Simulation summary

Compound	Symmetry	System	experimental value	Theory	Remark	Result
tetragonal In3 Mg12 Rh1	#123	Ga_In (site 2 of 2), 1-in-6 replacement	-	LAK	-	density of states N(E) averaged over approximately EF ± 0.4 eV 0.403 states/eV per atom
tetragonal Al5 Ni4 Rh1	#123	(1 0 1)-oriented surface, t_film = 8.5 Å	-	HSE03	doubtful: it includes the strain energy of another functional's geometry	γ_surf 2.36 J/m²
orthorhombic Ac1 Na1 Pb2 S1 Se3	#44	-	-	TASK	-	directionally averaged hole effective mass (harmonic mean) 0.294 m0
GaAl4As2Sb3	I-4m2	(100) surface, 4.2 Å film	-	LDA	-	CBM depth below vacuum 4.20 eV
orthorhombic O4 Sb1 Tl1	#65	-	-	PET-MAD-S 1.6 (machine-learned potential)	-	mean atomic volume 13.3 Å³ per atom
orthorhombic Ag1 Br4 Cu1 Zn1	#16	-	-	GFN1-xTB (tight binding)	doubtful: it relaxed to a cell whose proportions differ from the given one's by over 8%	compression modulus 19 GPa
triclinic Ge1 Sn1	#2	Al_Sn (site 2 of 3), 1-in-12 replacement	-	PBEsol	-	density of states N(E) averaged over approximately EF ± 0.4 eV 0.187 states/eV per atom
KIrTe2	C2/m	-	-	r2SCAN	doubtful	directionally averaged hole effective mass (harmonic mean) 1.243 m0
rhombohedral Co2 Fe2 Pt1	#160	neutral Pt_Fe (next to 6 Co and 6 Fe), vs. pure elements, 35 atoms/cell	-	r2SCAN	-	formation energy -0.36 eV
Ge2N2O	Cm	Ir substituting for Ge, 1 in 12	-	HSE06	-	substitutional energy 5.00 eV
orthorhombic Ge1 Hg1 Se1	#31	(1 1 0)-oriented surface, t_film = 13.3 Å	-	HSE12	-	theoretical direct band gap 1.206 eV
Ag2Cu3	P4/nmm	Mg substituting for Ag (13-fold site), 1 in 16	-	r2SCAN	-	cell length a 2.903 angstrom; lattice parameter c 16.40 angstrom; mean dopant-site bond length (CN = 13) 2.855 angstrom; per-atom volume change ΔV/V0 0.087 %
tetragonal Al3 Au4 Ca2 In1	#115	neutral Ca_i, vs. pure elements, 30 atoms/cell	-	PBEsol	doubtful	formation energy 1.80 eV
trigonal Pt3 Se7 Te1 Zr1	#156	P_Se (site 7 of 7), 1-in-21 replacement	-	r2SCAN+D3(BJ)	-	cell length a 3.781 angstrom; lattice parameter c 21.62 angstrom; mean dopant-site bond length (CN = 3) 2.397 angstrom; per-atom volume change ΔV/V0 -2.236 %
tetragonal As1 Ba1 Cu1	#109	(1 1 0)-oriented surface, t_film = 4.7 Å	-	HISS	doubtful: it includes the strain energy of another functional's geometry	γ_surf 0.59 J/m²
rhombohedral N1 O1 Y2	#166	C_N, 1-in-7 replacement	-	MS-PBEl	doubtful: it includes the strain energy of another functional's geometry	substitutional energy 1.86 eV
Ga2Al4P3Sb3	Pm	neutral Cu interstitial, 48-atom cell, from the pure elements	-	TM	doubtful: it includes the strain energy of another functional's geometry	formation energy 1.28 eV
trigonal Ga2 In4 Se3 Te3	#156	neutral V_Se (site 3 of 3), vs. pure elements, 36 atoms/cell	-	r2SCAN-L	doubtful: it includes the strain energy of another functional's geometry	formation energy 2.55 eV
Mg3Zn8Al	Cm	neutral Al-on-Zn antisite (site 2 of 4), 36-atom cell	-	r2SCAN	-	avg. 1NN radial relaxation around the defect (+ outward, − inward) 0.016 angstrom; largest displacement of a host atom 0.018 angstrom
monoclinic Cd2 S5 Se1 Zn4	#8	neutral Li_i, vs. pure elements, 36 atoms/cell	-	MACE-MPA-0 (machine-learned potential)	-	formation energy -1.02 eV
cubic Cu3 Sb1 Se4	#215	neutral V_Cu, 32-atom host supercell	-	HSEsol	-	density of states N(E) averaged over approximately EF ± 0.4 eV 0.308 states/eV per atom
Cu2InAlS4	I-42m	(100) surface, 13.5 Å film	-	PBEsol	-	γ_surf 0.89 J/m²
AgZn2AlS4	I-42m	Cd substituting for Zn, 1 in 8	-	HSE06	doubtful: it includes the strain energy of another functional's geometry	substitutional energy 0.38 eV
L12 Fe3Ga	#221	-	Fe3Ga (Fm-3m): ordered moment = 2.5 μB (for Fe)	BEEF-vdW	-	density of states N(E) averaged over approximately EF ± 0.4 eV 0.603 states/eV per atom; degree of spin polarisation around EF -44.11 %; largest single-site spin moment (m_max) 2.399 μB
hexagonal Mo1 S2 Te2 Ti1	#187	-	-	r2SCAN+rVV10	-	density of states N(E) averaged over approximately EF ± 0.4 eV 0.602 states/eV per atom; degree of spin polarisation around EF 8.56 %; largest single-site spin moment (m_max) 0.115 μB
monoclinic scandium sesquitelluride	#11	(0 1 0)-oriented surface, t_film = 4.1 Å	-	LDA	doubtful: it includes the strain energy of another functional's geometry	γ_surf 0.53 J/m²
monoclinic Ni1 S6 Ta2	#12	freestanding sheet, 1 ML	-	rVV10	-	density of states N(E) averaged over approximately EF ± 0.2 eV 0.174 states/eV per atom
monoclinic Hf2 N2 O1	#11	(0 1 0)-oriented surface, t_film = 3.4 Å	-	PBEsol	-	IP 4.95 eV
monoclinic Ga3 In1 O16 V4	#5	-	-	r2SCAN	-	mean atomic volume 10.0 Å³ per atom
tetragonal C4 Ta1 Zr4	#87	(1 0 0)-oriented surface, t_film = 14.5 Å	-	vdW-DF3-opt2	-	electron work function 3.59 eV
cubic Co4 Ga1 Se8	#216	-	-	PBEsol	-	mean atomic volume 19.1 Å³ per atom
Ti3Ru2Cu	P4/mmm	(101) surface, 8.7 Å film	-	WC	doubtful: it includes the strain energy of another functional's geometry	γ_surf 2.74 J/m²